First-principles data

formula & symmetry & system & observed & functional & remark & result \\
\hline
Ag₂GeSTe₂ & Cmc2₁ & ε_[100] = -1.6%, uniaxial & - & r²SCAN & doubtful: the gap is so narrow that the bands may be crossed or inverted & calculated Eg (direct) 0.416 eV \\
NaO₂Cl & Cmcm & - & - & B1WC & - & calculated Eg (direct) 4.566 eV \\
2H β-GaSe & - & ε_[112̄0] = +1%, uniaxial & unstrained GaSe (P63/mmc): smallest direct gap = 1.97 eV (powder, diffuse reflectance) & SCAN0 & - & calculated Eg (direct) 2.679 eV \\
stibnite (Sb₂S₃) & - & [001], [010] shear strain component = +0.75% & unstrained Sb2S3 (Pnma): smallest direct gap = 1.72 eV (single crystal, direct, optical absorption) & HSE06+D3 & - & calculated Eg (direct) 2.000 eV; total energy per atom referenced to zero strain 0.135 meV atom⁻¹; σ_shear 0.217 GPa \\
Ga₂Te₅ & Cmc2₁ & ε_[100] = -0.8%, uniaxial & Ga2Te5 (I4/m): smallest direct gap = 1.36 eV (film, optical absorption corrected for scattering) & evGW@r2SCAN & - & calculated Eg (direct) 1.636 eV \\
BTe & Fmm2 & +1.12% shear strain between [010] and [100] & - & TASK & - & calculated Eg (direct) 3.011 eV \\
Ti₄MgCaO₁₀ & Amm2 & ε_[001] = -0.5%, uniaxial & - & DD-r2SCANH & - & calculated Eg (direct) 6.158 eV \\
Mg₂Ge₅ZnO₈ & P4mm & under 0.5 GPa pressure & - & HSE06 & - & calculated Eg (direct) 1.933 eV; median optical excitation energy 6.827 eV \\